- CsYCdSe3 [Cmcm]: rev-vdW-DF2 lattice parameter a 4.251 angstrom, b lattice parameter 15.843 angstrom, lattice constant c 11.072 angstrom; vs expt.: a = 4.239, b = 15.819, c = 11.064 Å (153 K, diffraction, on the paper's own axes)
- BaHo2ZnO5 [Pnma]: r2SCAN+rVV10 lattice parameter a 12.225 angstrom, b lattice parameter 5.664 angstrom, lattice constant c 6.994 angstrom; vs expt.: a = 7.071, b = 12.342, c = 5.712 Å (orthorhombic green phase (BaY2CuO5 type), (Pbnm setting, x-ray powder Rietveld refinement, on the paper's own axes)